{"compound": "WMo2Re", "space_group": "P4/mmm", "method": "SCAN", "remark": "doubtful: it includes the strain energy of another functional's geometry", "formation energy [eV per atom]": 0.0}
{"compound": "Ti2NiSi", "space_group": "P4/mmm", "method": "SevenNet-l3i5 (machine-learned potential)", "formation energy [eV per atom]": -0.6}
{"compound": "Ta2C", "space_group": "Fd-3m", "method": "hybrid DFT (HSE06)", "remark": "doubtful: it includes the strain energy of another functional's geometry", "formation energy [eV per atom]": -0.6, "lab value": "Ta2C (P-3m1): formation enthalpy = -200.4 kJ/mol (powder, 298 K, torsion-effusion CO equilibrium pressures at 1740-1900 K)"}
{"compound": "HfAgZn2", "space_group": "F-43m", "method": "hybrid DFT (HSE06)", "formation energy [eV per atom]": 0.0}
{"compound": "Sb6WO12", "space_group": "R-3", "method": "MS0", "formation energy [eV per atom]": -1.5}
{"compound": "Ga3P2As", "space_group": "P-4m2", "method": "DFT (r2SCAN)", "formation energy [eV per atom]": -0.5}
{"compound": "Ag2CdGeTe4", "space_group": "I-42m", "method": "r2SCAN-L", "formation energy [eV per atom]": -0.2}
{"compound": "Zr3Ag", "space_group": "Pm-3n", "method": "DFT (r2SCAN)", "formation energy [eV per atom]": 0.0}
{"compound": "YRuRh2C", "space_group": "P4/mmm", "method": "MS1", "formation energy [eV per atom]": -0.3}
{"compound": "Sc3Te2Se", "space_group": "P-3m1", "method": "hybrid DFT (HSE06)", "formation energy [eV per atom]": -1.4}
{"compound": "ordered Cs0.5Rb0.5NaS", "space_group": "P4mm", "method": "DFT (r2SCAN)", "formation energy [eV per atom]": -1.3}
{"compound": "ordered Sn0.4Si0.5Ge0.1", "space_group": "Imm2", "method": "DFT (LDA)", "remark": "doubtful: it includes the strain energy of another functional's geometry", "formation energy [eV per atom]": 0.1}
{"compound": "CaHfN2", "space_group": "R-3m", "method": "DFT (LDA)", "remark": "doubtful: it includes the strain energy of another functional's geometry", "formation energy [eV per atom]": -1.9}
{"compound": "Al4TeSeS2Br4", "space_group": "P1", "method": "r2SCAN+D4", "formation energy [eV per atom]": -1.2}
{"compound": "InGaNAs", "space_group": "Pmn2_1", "method": "hybrid DFT (HSE06)", "formation energy [eV per atom]": -0.1}
{"compound": "Zn3AlO4", "space_group": "I-42m", "method": "DFT (r2SCAN)", "formation energy [eV per atom]": -1.9}